Crystal, Symmetry, Case, Functional, Remark, Result, lab value
LaPd2Si2, C2/c, -, "r2SCAN, from the Fermi surface", -, mean free-carrier plasma frequency ωpl 3.63 eV, -
Zr-Tc-Au compound Zr6Tc5Au, Immm, -, "the Boltzmann equation for a metal (on r2SCAN's electron-phonon coupling, with PBEsol's spin-orbit correction)", -, "r2SCAN electron mean free path at room temperature, including any spin-orbit correction 11.2 nm; phonon contribution to the electrical resistivity at room temperature at the r2SCAN level, with any spin-orbit coupling (SOC) correction included 16.02 micro-ohm cm; electrical resistivity of a square nanowire 8 nm wide at room temperature (r2SCAN, with any SOC correction) 24.1 micro-ohm cm; Drude relaxation time at room temperature (r2SCAN, with any spin-orbit correction) 17.4 fs; ρ_max/ρ_min over crystal directions 1.83; phonon-limited electrical resistivity at room temperature in the lowest-resistivity direction 12.08 micro-ohm cm", -
Ag-Sn compound Ag3Sn, I4/mmm, -, DFT (r2SCAN), -, E_form 0.04 eV/atom, "Ag3Sn (Pmmn): formation enthalpy -18.8 kJ/mol (extrapolated from measurements at 327 to 427 K, at 298 K, by electromotive force measurements)"
potassium tin antimonide KSnSb, P63mc, "temperature: 600, bands: hse06, doping: 19", "Boltzmann transport at a constant relaxation time (r2SCAN's bands fitted to HSE06's, with spin-orbit coupling)", -, "S (p = 10¹⁹ cm⁻³, T = 600 K, constant τ) 279 μV/K; hole conductivity effective mass at 600 K and a carrier concentration of 10¹⁹ cm⁻³ 0.36 mₑ; Nv*K* for 10¹⁹ holes/cm³ at T = 600 K 1.3; maximum p-type power factor at 600 K (τ = 10 fs) 10.1 μW/(cm K²); best-axis power factor S²σ at optimal hole doping at 600 K for a relaxation time of 10 fs 21.4 μW/(cm K²); thermoelectric power factor (PF) anisotropy ratio, best/worst axis, with hole doping optimised for the best axis (T = 600 K) 4.8", -
MgSnO3 (magnesium metastannate), R3c, -, "at 0 K, r2SCAN", -, maximum clamped Pockels coefficient r^S 2.39 pm/V; largest n³r at constant strain 17.3 pm/V; n³r^S/ε in the optimum orientation (ε ∥ applied field) 1.43 pm/V, -
cubic aluminum nitride, F-43m, -, hybrid DFT (HSE06), -, theoretical direct gap Eg^dir 5.58 eV; ρ 3.27 g/cm^3; decomposition energy (negative if stable) 26 meV atom⁻¹, "AlN (2H, P63mc): density 3.26 g/cm³; AlN (F-43m): smallest direct gap 5.93 eV (film, spectroscopic ellipsometry)"
CuIn2PSe2, I-4m2, temperature: 300, "Boltzmann equation in PET-MAD, on a structure that the potential relaxed and DFT didn't", -, "isotropic average of the lattice thermal conductivity κl at room temperature from MLP-based BTE calculations 9.44 W m⁻¹ K⁻¹; phonon thermal conductivity in the direction of highest conductivity at room temperature from Boltzmann transport calculations with an ML potential 10.20 W m⁻¹ K⁻¹; κL along the lowest-κ direction at room temperature (MLIP, BTE) 7.93 W m⁻¹ K⁻¹; MLIP-based Boltzmann-transport lattice thermal conductivity anisotropy (highest/lowest direction) at room temperature 1.29; average lattice thermal conductivity without isotope scattering at room temperature from the Boltzmann transport equation with a machine-learned interatomic potential 9.50 W m⁻¹ K⁻¹; phonon ⟨Γ/ω⟩ at room temperature (MLIP, BTE) 2.79 %", -
ScPtBi, F-43m, -, Boltzmann equation in r2SCAN, -, fraction of the phonon thermal conductivity carried by interband tunneling at room temperature (r2SCAN BTE) 0.32 %; mean phonon Γ/ω at room temperature (r2SCAN BTE) 0.54 %, -
zirconium telluride Zr3Te, I-4, -, "r2SCAN, from the optical spectrum", -, ħω_p (Drude) 1.39 eV, -
barium iron antimonide BaFe4Sb12, Im-3, -, DFT (r2SCAN), -, largest local moment 1.48 μ_B; μ_0M_s 0.00 T; magnitude of the spin polarisation P at the Fermi energy 0.00 %; energy of the lowest non-ferromagnetic order relative to the ferromagnetic state -44 meV per magnetic atom, -
Sr2Ag2ZrS5, C2/m, start: r²SCAN, G0W0@r2SCAN, -, smallest vertical quasi-particle gap at the G₀W₀ level with an r²SCAN reference 1.68 eV; lowest direct bandgap relative to the fundamental bandgap (one-shot GW from r2SCAN) 0.29 eV, -
strontium magnesium hydride Sr2MgH6, P-3, -, r2SCAN+rVV10, -, net magnetic moment μ 0.00 μ_B/atom, -
LaCoTeO6, P-31c, -, r2SCAN+U, without LO-TO splitting, highest optical phonon frequency at Γ 731 cm-1, -
beta-Sr2SiO4, P21/c, "temperature: 300, mass of: Sr, mass: 18.4", "Boltzmann equation in r2SCAN, with Sr's mass set to 18.4", -, "Tr(κph)/3 at room temperature from the phonon Boltzmann equation at the r2SCAN level, with one atomic species assigned a different mass 2.86 W m⁻¹ K⁻¹; largest eigenvalue of κ_lat (r2SCAN, phonon BTE, T = 300 K, one element's mass altered) 3.66 W m⁻¹ K⁻¹; lattice thermal conductivity along the least conductive direction at room temperature (BTE, r2SCAN, one element's atomic mass modified) 2.41 W m⁻¹ K⁻¹; κ_lat anisotropy ratio (max/min) at room temperature from the r2SCAN phonon BTE with mass substitution on a single element 1.52; orientationally averaged lattice thermal conductivity κl at room temperature with monoisotopic elements and mass substitution on one species (Peierls–Boltzmann equation, r2SCAN) 2.86 W m⁻¹ K⁻¹; mean relative phonon linewidth at room temperature (BTE, r2SCAN, one element's mass changed) 3.54 %", -
yttrium tantalum boride YTaB4, Pbam, spin-unpolarized, DFT (r2SCAN), -, ρ 7.92 g/cm^3; crystal binding energy relative to isolated atoms 6.83 eV/atom; density of states at the Fermi energy 0.132 per eV per atom, -
rubidium terbium oxide Rb5TbO4, Pmmn, -, "a model fitted to full electron-phonon transport (PBEsol, on bands fitted to HSE06's)", -, "n-type PF_max (averaged over directions, model fitted to full electron-phonon matrix elements) 1.4 μW/(cm K²)", -
dysprosium iron boride DyFe2B2, I4/mmm, -, DFT (r2SCAN), 4f moments left out; the magnetic order is undecided, largest local moment 1.71 μ_B; μ_0M_s 0.59 T; magnitude of the spin polarisation P at the Fermi energy 0.00 %; energy of the lowest non-ferromagnetic order relative to the ferromagnetic state 3 meV per magnetic atom, -
rock-salt niobium(IV) carbide, -, -, isotropic Eliashberg theory in PBEsol, -, superconducting Tc within the isotropic approximation to Eliashberg theory 11.3 K, "superconducting temperature 11.1 K (B1 (NaCl type), 2% nonmetal vacancies)"
Cu-Hf-Ga compound Cu2HfGa, Fm-3m, -, "r2SCAN, with independent particles", -, film k at 365 nm 2.12; Re(ñ) of the film at 365 nm 2.96, -
InNb3O9, Pc, (011) surface, r2SCAN+rVV10, -, γ_surf 1.23 J m-2, -
indium aluminum nitride InAl3N4, Cm, -, hybrid DFT (HSE06), -, volume per atom 11.6 Å^3/atom, -
scandium tin boride Sc3SnB, Pm-3m, -, DFT (PBEsol), -, ρ 4.50 g/cm^3; decomposition energy (negative if stable) 26 meV atom⁻¹; density of states at the Fermi energy 0.29 per eV per atom, -
inverse spinel NFO, Imma, temperature: 300, "Boltzmann equation in PET-OMat, on a structure that the potential relaxed and DFT didn't", -, "phonon ⟨Γ/ω⟩ at room temperature (MLIP, BTE) 1.29 %; off-diagonal fraction κOD/κL at room temperature (phonon Boltzmann transport, MLFF) 2.25 %; fraction of the scattering of heat-carrying phonons arising from four-phonon (4ph) processes at room temperature in a Boltzmann transport calculation with a machine learning interatomic potential (MLIP) 3.9 %; mean free path above which phonons carry half of the heat at room temperature (Boltzmann transport, machine-learned potential) 123.9 nm", -
Sr2YSbO6, Fm-3m, -, DFT (r2SCAN), -, ρ 5.58 g/cm^3; decomposition energy (negative if stable) 48 meV atom⁻¹; crystal binding energy relative to isolated atoms 5.63 eV/atom, -
lead indium oxide PbIn2O5, Cmcm, -, hybrid DFT (HSE06), -, theoretical band gap 1.56 eV, -
Cu2SiTe2Se, Cmc21, -, DFT (r2SCAN), -, E_form -0.16 eV/atom, -
Cu2ZnSiTe2Se2, C2, -, DFT (r2SCAN), -, elastic modulus (E) 75 GPa, -
In3SbTe2 (IST), Immm, -, DFT (r2SCAN), -, E_form -0.32 eV/atom, -
Ag3PS4 (silver tetrathiophosphate), Pmn21, -, DFT (r2SCAN), -, theoretical direct gap Eg^dir 1.52 eV, "band gap 2.43 eV (powder, diffuse reflectance)"
Y-Cu compound Y3Cu2, P4/mbm, -, r2SCAN+rVV10, -, volume per atom 23.2 Å^3/atom, -
Ti8Al4CN3, P-3m1, -, r2SCAN+rVV10, -, shear modulus 130 GPa; elastic modulus (E) 308 GPa, -
bismuth titanium oxide Bi12TiO20, I23, -, DD-RSH-CAM with spin-orbit coupling, -, theoretical band gap 3.78 eV, "band gap 3.1 eV (sillenite, single crystal)"